Calculated properties

According to PBEsol, SnZnTe2 [R-3m] (on the lattice of PbZnTe2) has a density of states within about 0.2 eV of the Fermi energy of 0.317 states/eV per atom and an average Fermi velocity of 7.434 10⁵ m/s.

At the PET-MAD-S 1.6 (machine-learned potential) level, Mg₂S₂SeZn [No. 8] shows a bulk modulus K of 59 GPa.

According to PBEsol, MoN₆Nb₂Ta₂V [No. 174] (+3% uniaxial strain along [0001]) (remark: doubtful) has a density of states within about 0.4 eV of the Fermi energy of 0.363 states/eV per atom.

According to MACE-MPA-0 (machine-learned potential), ordered Ga₀.₇₅Al₀.₂₅P [No. 8] (-1.5% biaxial strain in the (001) plane) has a strain energy of 4.431 meV atom⁻¹ and an avg. in-plane stress (+ = tension) of -2.273 GPa.

At the PET-OMat-S (machine-learned potential) level, AgCo₂Ni₂ [No. 166] shows a volume per atom of 12.3 Å^3/atom.

At the WC level, VZn₃ [No. 221] (-4.5% biaxial strain in the (001) plane) shows a density of states within about 0.2 eV of the Fermi energy of 0.450 states/eV per atom, an average Fermi velocity of 3.794 10⁵ m/s, a strain energy of 45.34 meV atom⁻¹ and an avg. in-plane stress (+ = tension) of -13.10 GPa.

According to PBEsol, Ag₂O₄PbTi [No. 164] (at 4 GPa) has a density of states within about 0.2 eV of the Fermi energy of 0.489 states/eV per atom, a spin polarization around the Fermi energy of 51.82 % and a largest local spin magnetic moment μ_spin of 0.640 Bohr magnetons.

At the PBE+D3(BJ) level, Sn4S7Se [P3m1] shows an average electron effective mass of 0.35 m₀.

At the HSE06@PBE level, ordered GaP₀.₅As₀.₅ [No. 31] (-2% biaxial strain in the (001) plane) shows a calculated minimum direct band gap of 2.013 eV. As measured, GaP0.5As0.5 (alloy, F-43m) has a smallest direct gap of 2.04 eV (polycrystal, 1e+17 carriers per cm³, 300 K, electroreflectance).

At the PBE level, a sheet of Sb3GaSe4Te2 (-0.5% biaxial strain in its plane) shows a strain energy of 0.191 meV atom⁻¹ and an average in-plane stress σ2D (+ tensile, − compressive) of -0.241 N/m.

At the MACE-MPA-0 (machine-learned potential) level, La₂LuO₆Y [No. 6] shows a volume per atom of 15.2 Å^3/atom.

According to PBE0, CdZnSSe [P3m1] (-0.75% biaxial strain in the (0001) plane) has a calculated band gap of 2.48 eV. When Cd0.5Zn0.5S0.5Se0.5 (wurtzite, P63mc) is measured, the band gap is 2.45 eV (film, 300 K, optical transmission).